Simulation summary

Task: estimate the SevenNet-0 (machine-learned potential) result for fluorite-type cobalt disilicide (-1% isotropic strain within the (001) plane) (remark: without LO-TO splitting).
Answer: highest zone-center phonon 326 cm-1

Task: estimate the PET-OMat-S+D3(BJ) (machine-learned potential) result for a sheet of ScSbSe2Te (+2% biaxial strain in its plane) (remark: without LO-TO splitting).
Answer: highest zone-center phonon 259 cm-1

Q: What does DFT-PBE give for SnGeSi$_2$O$_8$ in P2/m (+3% uniaxial deformation along [010]) (remark: without LO-TO splitting)?
A: The highest zone-center phonon is 864 cm-1.

Task: estimate the MACE-MPA-0 (machine-learned potential) result for PbHfSr$_2$O$_6$ in I4/m (remark: without LO-TO splitting).
Answer: highest zone-center phonon 724 cm-1

Q: What does DFT-PBEsol give for Pb$_2$VSr in I4/mmm (remark: without LO-TO splitting)?
A: The highest zone-center phonon is 209 cm-1.

Q: What does GFN1-xTB (tight binding) give for Pb$_2$SeTe in P4mm (+0.5% uniaxial deformation along [001]) (remark: without LO-TO splitting)?
A: The highest zone-center phonon is 152 cm-1.

Q: What does GFN1-xTB (tight binding) give for GeSi$_{11}$ in R3 (remark: without LO-TO splitting)?
A: The highest zone-center phonon is 441 cm-1.

Task: estimate the DFT-PBE result for sulvanite-type copper tantalum sulfide in P$\bar{4}$3m (remark: without LO-TO splitting).
Answer: highest zone-center phonon 408 cm-1
Measurements on Cu3TaS4 (P-43m) find a highest zone-centre phonon of 413 cm⁻¹ (nanostructure, Raman).

Q: What does GFN1-xTB (tight binding) give for HfSi$_5$N$_8$ in Pm (remark: without LO-TO splitting)?
A: The highest zone-center phonon is 964 cm-1.

Q: What does PET-MAD-S 1.6 (machine-learned potential) give for Ga4Al3P3As4 in R3m (remark: without LO-TO splitting)?
A: The highest zone-center phonon is 443 cm-1.

Q: What does MACE-MPA-0+D3(BJ) (machine-learned potential) give for InSbSe$_2$Te in R3m (-1% isotropic strain within the (0001) plane) (remark: without LO-TO splitting)?
A: The highest zone-center phonon is 202 cm-1.

Task: estimate the DFT-PBE result for SnSi$_7$ in P$\bar{4}$3m (+1% isotropic strain within the (001) plane) (remark: without LO-TO splitting).
Answer: highest zone-center phonon 464 cm-1

Task: estimate the PET-OMat-S (machine-learned potential) result for yttrium hexaboride in Pm$\bar{3}$m (remark: without LO-TO splitting).
Answer: highest zone-center phonon 1337 cm-1

Task: estimate the DFT-PBE result for ScInCu$_2$O$_4$ in P$\bar{3}$m1 (lattice fixed to that of Cu$_2$InAlO$_4$) (remark: without LO-TO splitting).
Answer: highest zone-center phonon 770 cm-1

Q: What does MACE-MPA-0 (machine-learned potential) give for half-Heusler NiLuSb in F$\bar{4}$3m (+2.4% isotropic strain within the (111) plane) (remark: without LO-TO splitting)?
A: The highest zone-center phonon is 186 cm-1.

Q: What does PET-OMat-S (machine-learned potential) give for NbCrCN in R3m (remark: without LO-TO splitting)?
A: The highest zone-center phonon is 644 cm-1.

Task: estimate the MACE-MPA-0 (machine-learned potential) result for Ni$_3$Au in Pm$\bar{3}$m (remark: without LO-TO splitting).
Answer: highest zone-center phonon 225 cm-1

Task: estimate the DFT-PBEsol result for a free-standing 2D crystal of lithium bromide (in-plane ε$_{xx}$ = ε$_{yy}$ = +0.8%) (remark: without LO-TO splitting).
Answer: highest zone-center phonon 327 cm-1

Q: What does DFT-PBEsol give for WTi in Pm$\bar{3}$m (-1% isotropic strain within the (001) plane) (remark: without LO-TO splitting)?
A: The highest zone-center phonon is 255 cm-1.

Q: What does DFT-PBE give for antiperovskite Cr3GaN in Pm-3m (-2.4% biaxial strain in the (001) plane) (remark: without LO-TO splitting)?
A: The highest zone-center phonon is 744 cm-1.

Task: estimate the PET-OMat-S (machine-learned potential) result for Ni$_3$MoGe$_2$Si$_2$ in Pm (remark: without LO-TO splitting).
Answer: highest zone-center phonon 375 cm-1

Task: estimate the GFN1-xTB (tight binding) result for rock-salt indium nitride (remark: without LO-TO splitting).
Answer: highest zone-center phonon 256 cm-1
Experiment gives InN (F-43m) a highest zone-centre phonon of 457 cm⁻¹ (film, Raman scattering).

Q: What does MACE-MPA-0 (machine-learned potential) give for CoMnIrSi in F$\bar{4}$3m (remark: without LO-TO splitting)?
A: The highest zone-center phonon is 291 cm-1.

Task: estimate the DFT-PBEsol result for KF in Fm-3m (-1% uniaxial strain along [001]) (remark: without LO-TO splitting).
Answer: highest zone-center phonon 200 cm-1
Experiment gives unstrained KF (Fm-3m) a highest zone-centre phonon of 185.8 cm⁻¹.

Task: estimate the SevenNet-0 (machine-learned potential) result for NaSbOSe in R3m (remark: without LO-TO splitting).
Answer: highest zone-center phonon 266 cm-1

Q: What does GFN1-xTB (tight binding) give for SnMo$_2$ZrS$_8$ in P2 (remark: doubtful: it relaxed to a cell whose proportions differ from the given one's by over 8%; without LO-TO splitting)?
A: The highest zone-center phonon is 369 cm-1.

Task: estimate the PBE+D3(BJ) result for InTe in C2/m (remark: without LO-TO splitting).
Answer: highest zone-center phonon 183 cm-1

Task: estimate the DFT-PBE result for Cd$_2$CaP$_2$ in P$\bar{3}$m1 (lattice fixed to that of CaCd$_2$As$_2$) (remark: without LO-TO splitting).
Answer: highest zone-center phonon 218 cm-1

Task: estimate the PET-MAD-S 1.6+D3(BJ) (machine-learned potential) result for MoAsBr in R3m (remark: without LO-TO splitting).
Answer: highest zone-center phonon 316 cm-1

Q: What does PET-OMat-S (machine-learned potential) give for FeSi-type ruthenium monosilicide in P2$_1$3 (at 6 GPa) (remark: without LO-TO splitting)?
A: The highest zone-center phonon is 440 cm-1.

Task: estimate the MACE-MPA-0 (machine-learned potential) result for zinc-blende GaAs in F-43m (-2% biaxial strain in the (110) plane) (remark: without LO-TO splitting).
Answer: highest zone-center phonon 258 cm-1
Experimentally, unstrained GaAs (F-43m) has a highest zone-centre phonon of 268.2 cm⁻¹ (far-infrared ellipsometry).

Q: What does DFT-PBEsol give for ZrSiC2 in P63mc (remark: without LO-TO splitting)?
A: The highest zone-center phonon is 821 cm-1.